Computed values

With GFN1-xTB (tight binding), we obtain for GeSi5 [P3m1] (remark: without LO-TO splitting) a top zone-centre optical mode of 442 cm⁻¹.
With LDA, we obtain for K2Ge2Se5 [C2/c] an enthalpy of formation of -0.6 eV per atom.
With WC, we obtain for SrPbRu2O6 [I-42m] (+1% biaxial strain in the (001) plane) a net magnetization of 0.3 Bohr magnetons per atom.
Calculations on LaIr3GeSi [P6/mmm] with PBEsol yield a computed band-gap energy of 0.0 eV.
Calculations on Zn2GaAl3O8 [Cm] (-3% biaxial strain in the (010) plane) with MACE-MPA-0 (machine-learned potential) yield a total energy per atom referenced to zero strain of 15.62 meV per atom and a mean in-plane stress σ∥ (positive = tensile) of -8.006 GPa.
With PBEsol, we obtain for Na2InScF6 [Fm-3m] a density of 2.958 g cm⁻³, a mean nearest-neighbour (NN) spacing of 2.286 Å, an a of 8.954 Å and an average of the 12 shortest interatomic distances from the Na site of 3.174 Å.
Calculations on HgGa [Aem2] with PBE (remark: doubtful) yield a near-Fermi-level density of states (DOS, window half-width ≈ 0.2 eV) of 0.356 states/eV per atom.
With PBE+D3(BJ), we obtain for TaSSe [P63mc] an enthalpy of formation of -1.0 eV per atom.
With PBEsol, we obtain for Hf2AuCuSi4 [P-4m2] (+1.6% biaxial strain in the (110) plane) a near-Fermi-level density of states (DOS, window half-width ≈ 0.2 eV) of 0.391 states/eV per atom and a mean in-plane stress σ∥ (positive = tensile) of 4.523 GPa.
With PBE+U, we obtain for Li2Ni2BiO6 [C222_1] a mean atomic volume of 11 Å³ per atom.
Calculations on high quartz (SiO2) with MS2 yield a me* of 0.52 m0. Experimentally, SiO2 (amorphous) has an electron mass of 0.5 m_e (film, tunnelling effective mass, thermally grown thin oxide, Fowler-Nordheim tunnelling).
Calculations on Zr2N2O [I4/mmm] with HSE06@PBE yield a computed Eg (direct) of 3.291 eV.
Calculations on WSiC2 [P3m1] with SevenNet-l3i5 (machine-learned potential) yield an enthalpy of formation of 0.2 eV per atom.
With GFN1-xTB (tight binding), we obtain for In3PAs2 [Imm2] a mean atomic volume of 28 Å³ per atom.
Calculations on NaAg2CrF6 [P2_1/c] with PBE+U yield a largest local magnetic moment (spin contribution) of 2.920 Bohr magnetons.
With PET-OMat-S (machine-learned potential), we obtain for LiAgCl2 [P3m1] an enthalpy of formation of -1.3 eV per atom.
With PBE, we obtain for columbite MgNb2O6 (remark: doubtful: it includes the strain energy of another functional's geometry) an enthalpy of formation of -2.7 eV per atom. Experimentally, it has a formation enthalpy of -2576 kJ/mol (powder, DSC heat of reaction of MgO with Nb2O5).
With MACE-MPA-0 (machine-learned potential), we obtain for Mg6CdZnSe8 [C2/m] a mean atomic volume of 21 Å³ per atom.
With PBEsol, we obtain for AlTaO4 [Cmc2_1] (remark: doubtful) a mh* (harmonic average over directions) of 1.221 m0.
With GW (G0W0@PBE), we obtain for cubic perovskite PbSnO3 [Pm-3m] a computed band-gap energy of 2.7 eV. When PbSnO3 (Fd-3m) is measured, the band gap is 2.8 eV (powder, UV-vis diffuse reflectance).
With optB88-vdW, we obtain for HfTa4NbC6 [P3m1] a near-Fermi-level density of states (DOS, window half-width ≈ 0.4 eV) of 0.314 states/eV per atom.
With r2SCAN, we obtain for Sr2PdO3 [Immm] (+3.6% biaxial strain in the (001) plane, other dimensions held) a total energy per atom referenced to zero strain of 28.10 meV per atom and a mean in-plane stress σ∥ (positive = tensile) of 7.726 GPa.
Calculations on ZrTaWSi6 [P2] with PBE yield an enthalpy of formation of -0.4 eV per atom.
With PBEsol, we obtain for h-WO3 [P6/mmm] (+0.8% uniaxial strain along [0001]) an a of 7.404 Å, a lattice parameter c of 3.839 Å, a density of 6.338 g cm⁻³, a mean nearest-neighbour (NN) spacing of 1.909 Å, a d_min(W–first shell) of 1.906 Å and a distance from W to its farthest first-shell neighbor of 1.919 Å. In the lab, unstrained WO3 (P21/c) shows a density of 7.16 g/cm³. In the lab, unstrained WO3 (P6/mmm) shows a = 7.298, c = 3.899 Å (powder, diffraction).
With SevenNet-0 (machine-learned potential), we obtain for Mg2SSe [R-3m] a stiffness matrix element C44 of 29.21 GPa, a polycrystalline Poisson's ratio ν (Hill average) of 0.301, a longitudinal acoustic velocity (polycrystalline average) of 5.693 km s⁻¹, a S-wave velocity of the polycrystalline material of 3.038 km s⁻¹ and a Debye temperature ΘD from the average sound velocity of 375.9 K.
With PW91, we obtain for CsLi3S2 [P-3m1] (+2% biaxial strain in the (0001) plane) a mh* (harmonic average over directions) of 2.938 m0.
With rev-vdW-DF2, we obtain for Ga3B3N5As [P3m1] (at 2 GPa) a near-Fermi-level density of states (DOS, window half-width ≈ 0.4 eV) of 0.131 states/eV per atom.
With optB88-vdW, we obtain for As4PI [P4mm] (remark: doubtful) a near-Fermi-level density of states (DOS, window half-width ≈ 0.2 eV) of 0.480 states/eV per atom.
With PBEsol, we obtain for Li2RhAl [F-43m] (+3.6% uniaxial strain along [110]) (remark: doubtful) a total energy per atom referenced to zero strain of 6.840 meV per atom.
With PET-OMAD-S (machine-learned potential), we obtain for NbP [P6_3/mmc] a frequency of the lowest Γ-point optical mode (negative values denote imaginary frequencies) of 179.5 cm⁻¹.
With PBE, we obtain for rock-salt GaN [Fm-3m] a polycrystalline Poisson's ratio ν (Hill average) of 0.224, a longitudinal acoustic velocity (polycrystalline average) of 7.445 km s⁻¹, a S-wave velocity of the polycrystalline material of 4.442 km s⁻¹ and a Debye temperature ΘD from the average sound velocity of 682.9 K. In the lab, GaN (P63mc) shows a Poisson's ratio of 0.23 (biaxial strain, survey of literature data, x-ray lattice strain), a longitudinal speed of sound of 7.8 km/s (from the single-crystal elastic constants), a transverse speed of sound of 4.444 km/s (single crystal, average of measured single-crystal elastic constants) and a Debye temperature of 600 K (298 K).
With PBE0, we obtain for 2H-PbI2 [P-3m1] (-3% biaxial strain in the (0001) plane) a computed band-gap energy of 3.6 eV. In the lab, unstrained PbI2 (P-3m1) shows a band gap of 2.55 eV (a direct gap, at about 4 K, from the exciton series).